Benchmark for C4H8N2OS (P21/c)

Volume
- calculated, HSE06+D3(BJ): 9.754 Å³/atom
- calculated, DFT-LDA: 8.65 Å³/atom
- calculated, sX-LDA: 8.979 Å³/atom
- calculated, rVV10: 9.59 Å³/atom
- calculated, r2SCAN+rVV10: 9.49 Å³/atom
- calculated, r2SCAN+D3(BJ): 9.553 Å³/atom
- measured: 10.29 Å³/atom (298 K, diffraction)